In experiments on CdTe (F-43m), the volume is 34.01 Å³/atom (diffraction). wurtzite CdTe [P63mc, No. 186] was studied in bond-order (force field), where its volume equals 34.1 Å³/atom.

SnHfGe2O8 [Cm, No. 8] was studied in DFT-r2SCAN, where its volume equals 12.0 Å³/atom.

Y2SSe2 [Immm, No. 71] ((100) in-plane biaxial strain of +3%) was studied in DFT-PBEsol, where its volume equals 28.2 Å³/atom.

ordered Ge0.25Si0.75 [Cc, No. 9] was studied in MS2, where its volume equals 18.7 Å³/atom.

ordered In0.25Al0.75Se [P63mc, No. 186] (external pressure of 4.5 GPa) was studied in rVV10, where its volume equals 24.1 Å³/atom.

Within DFT (LDA), PtPd [I41/amd] is found to have a volume of 14.5 Å³/atom.

Rh10ScZr [C2/m, No. 12] was studied in HISS, where its volume equals 14.3 Å³/atom.

Within DFT-HSE06, ordered Rb0.5K0.5Br [Fm-3m, No. 225] is found to have a volume of 34.3 Å³/atom.

Pt2BaAs [I-42d, No. 122] was studied in HISS, where its volume equals 27.6 Å³/atom.

In the lab, GeO2 (P42/mnm) shows a volume of 9.26 Å³/atom (diffraction). pyrite-type GeO2 was studied in rigid-ion Morse (force field), where its volume equals 8.9 Å³/atom.

Tl3TeBr [C2/m] (-1.5% biaxial strain in the (100) plane) was studied in WC, where its volume equals 34.8 Å³/atom.

Within DFT-HSE06, AlSnSe2 [I4/mcm] is found to have a volume of 26.7 Å³/atom.

Within PET-OMAD-S+D3(BJ) (machine-learned potential), Cs2SrF4 [I4/mmm] (-0.5% biaxial strain in the (001) plane) is found to have a volume of 22.5 Å³/atom.

ordered Si0.5Sn0.5 [P-6m2, No. 187] was studied in DFT-r2SCAN, where its volume equals 27.1 Å³/atom.

Within r2SCAN+SOC, SnHg2SiP4 [I-4, No. 82] is found to have a volume of 23.1 Å³/atom.

Zn2Ni4La [I4/mmm, No. 139] was studied in r2SCAN+rVV10, where its volume equals 14.0 Å³/atom.

Within BLYP, ZrMgN2 [R-3m, No. 166] is found to have a volume of 11.9 Å³/atom.

Within DFT-PBEsol, AgCuSc2Se4 [Cm, No. 8] (external pressure of 1.5 GPa) is found to have a volume of 20.7 Å³/atom.

In experiments on WO3 (P21/c), the volume is 13.22 Å³/atom (diffraction). Within DFT-r2SCAN, monoclinic WO3 [P21/c] is found to have a volume of 13.6 Å³/atom.

NiSrSi [P4/nmm, No. 129] was studied in DFT-PBEsol, where its volume equals 22.4 Å³/atom.

Within DFT-PBEsol, VNbHfN3 [P312, No. 149] is found to have a volume of 10.4 Å³/atom.

As measured, InPd2Gd (Fm-3m) has a volume of 19.27 Å³/atom (diffraction). Within PET-OMat-S (machine-learned potential), InPd2Gd [Immm, No. 71] is found to have a volume of 20.1 Å³/atom.

When unstrained AgGaS2 (I-42d) is measured, the volume is 21.30 Å³/atom (diffraction). Within DFT-HSE06, chalcopyrite AgGaS2 [I-42d] (+1.5% uniaxial strain along [001]) is found to have a volume of 21.8 Å³/atom.

MgHg3RhNi [C2/m] (at 4 GPa) was studied in MACE-MPA-0 (machine-learned potential), where its volume equals 19.9 Å³/atom.

Rb2InBr5 [P4/mmm] was studied in optB88-vdW, where its volume equals 38.7 Å³/atom.

Cd4S3Se [I4/mmm] (-2% uniaxial strain along [100]) was studied in HISS, where its volume equals 20.6 Å³/atom.

In the lab, AlFe (Pm-3m) shows a volume of 12.32 Å³/atom (diffraction). AlFe [Pm-3m, No. 221] was studied in BEEF-vdW, where its volume equals 11.9 Å³/atom.

Within r2SCAN+D3(BJ)-ATM, ordered Hg0.75Mg0.25Se [R3m, No. 160] is found to have a volume of 28.4 Å³/atom.

Experimentally, ZnS (F-43m) has a volume of 19.78 Å³/atom (diffraction). Within DFT-PBEsol, zinc-blende ZnS [F-43m] is found to have a volume of 19.2 Å³/atom.

In the lab, GaAs (F-43m) shows a volume of 22.59 Å³/atom (diffraction). Within GFN1-xTB (tight binding), ZB GaAs is found to have a volume of 24.1 Å³/atom.

Measurements on unstrained MoGe2 (Pnma) find a volume of 15.65 Å³/atom (diffraction). β-MoGe2 [I4/mmm, No. 139] (-3.6% uniaxial strain parallel to [100]) was studied in PET-MAD-S 1.6 (machine-learned potential), where its volume equals 14.7 Å³/atom.

Within DFT-PBEsol, Sr4Mg2SbAs3 [Cm] is found to have a volume of 29.3 Å³/atom.